Calculated properties

When Sr2FeN2 (C2/m) is calculated with DFT-r2SCAN, the cell volume per atom is 18 Å³/atom.

When Ag2 Cs1 F5 (C2/c, #15) is calculated with DFT-r2SCAN, the cell volume per atom is 19 Å³/atom.

We ran r2SCAN+U on tricalcium tungstate (Ca3WO6) (R-3, #148) and found that its cell volume per atom is 14 Å³/atom. Experimentally, Ca3WO6 (P21/c) has a volume of 12.91 Å³/atom (diffraction).

When Ba1 Cd1 O2 (P3121, #152) is calculated with r2SCANh, the cell volume per atom is 19 Å³/atom. Measurements on Ba1 Cd1 O2 (Pnma) find a volume of 16.86 Å³/atom (diffraction).

When layered antiperovskite Li7O2Br3 is calculated with DFT-PBE, the cell volume per atom is 15 Å³/atom. In the lab, it shows a volume of 14.66 Å³/atom (diffraction).

We ran r2SCAN+rVV10 on magnesium indium selenide (MgIn2Se4) (Cmcm, #63) and found that its cell volume per atom is 29 Å³/atom.

We ran r2SCAN+rVV10 on O11 Te4 Tm2 (C2/c, #15) and found that its cell volume per atom is 14 Å³/atom. Experiment gives it a volume of 14.14 Å³/atom (diffraction).

We ran DFT-r2SCAN on Sr (Fm-3m) (no spin) and found that its cell volume per atom is 57 Å³/atom. As measured, Sr (Fm-3m) has a volume of 56.32 Å³/atom (diffraction).

We ran HSEsol on Al1 K2 Li1 P2 (P-4m2, #115) and found that its cell volume per atom is 22 Å³/atom.

When LaRuRhGa3 (P-6m2) is calculated with DFT-r2SCAN, the cell volume per atom is 18 Å³/atom.

When Ba2 O7 Pd1 Si2 (P-421m, #113) is calculated with DFT-r2SCAN, the cell volume per atom is 16 Å³/atom.

When Cr1 F5 Sc1 (C2/m, #12) is calculated with r2SCAN+U+rVV10, the cell volume per atom is 15 Å³/atom.

We ran DFT-PBE on Al2 Co1 Cr1 O6 (R3, #146) and found that its cell volume per atom is 9 Å³/atom.

When delta-hafnium nitride is calculated with DFT-r2SCAN, the cell volume per atom is 12 Å³/atom. In the lab, it shows a volume of 11.53 Å³/atom (diffraction).

We ran DFT-r2SCAN on Br10 Cs4 I2 Sn3 (C2/m, #12) and found that its cell volume per atom is 41 Å³/atom.

We ran DFT-r2SCAN on Rh2 V1 Zn1 (I4/mmm, #139) and found that its cell volume per atom is 13 Å³/atom.